Relaxed structures from a DFT study of diamond (Fd-3m) with Si on 1.56% of the C sites (2.8×10²¹ cm⁻³); periodic array of neutral dopants, at the undoped r2SCAN lattice

They can include metastable forms, forms that only their symmetry keeps from distorting, and reference structures, such as a clean host or a free molecule. Many lattices were held, and may come from another functional.

A doped cell (63 C and 1 Si atoms), relaxed in r2SCAN on the undoped crystal's lattice:
64
Lattice="7.1195 0 0 0 7.1195 0 0 0 7.1195" pbc="T T T"
C 4.004 0.449 0.444
C 2.229 2.224 0.444
C 5.785 2.23 0.444
C 4.011 4.005 0.444
C 0.435 0.476 0.472
C 0.46 3.978 0.472
C 2.257 5.774 0.472
C 5.758 5.799 0.472
C 3.116 1.336 1.331
C 6.68 1.353 1.349
C 1.335 3.101 1.349
C 4.898 3.118 1.331
C 3.133 4.9 1.349
C 6.677 4.896 1.338
C 1.338 6.677 1.338
C 4.881 6.674 1.349
C 2.229 0.449 2.219
C 5.785 0.449 2.226
C 0.448 2.227 2.223
C 4.007 2.227 2.222
C 2.229 4.005 2.226
C 5.786 4.005 2.219
C 0.448 5.787 2.223
C 4.007 5.787 2.223
C 4.898 1.336 3.114
C 1.335 1.353 3.096
C 3.116 3.118 3.113
C 6.68 3.101 3.096
C 1.338 4.897 3.107
C 4.881 4.9 3.097
C 3.133 6.674 3.097
C 6.677 6.677 3.107
C 4.011 0.449 4.001
C 0.46 0.476 3.973
C 2.229 2.23 4.001
C 5.785 2.224 4.001
C 0.435 3.978 3.973
C 4.004 4.005 4.001
C 2.257 5.799 3.973
C 5.758 5.774 3.973
C 6.576 4.796 4.791
C 1.439 6.778 4.791
C 6.677 1.342 4.892
C 3.134 1.353 4.895
C 1.338 3.112 4.892
C 4.881 3.101 4.895
C 3.123 4.897 4.892
C 4.892 6.677 4.892
C 2.257 0.476 5.77
C 5.758 0.476 5.795
C 0.448 2.227 5.782
C 4.007 2.227 5.782
C 2.257 3.978 5.795
C 5.758 3.978 5.77
Si 0.448 5.787 5.782
C 4.007 5.787 5.782
C 1.338 1.342 6.672
C 4.881 1.353 6.669
C 3.133 3.101 6.669
C 6.677 3.112 6.672
C 4.892 4.897 6.672
C 3.123 6.677 6.672
C 1.439 4.795 6.773
C 6.576 6.778 6.773
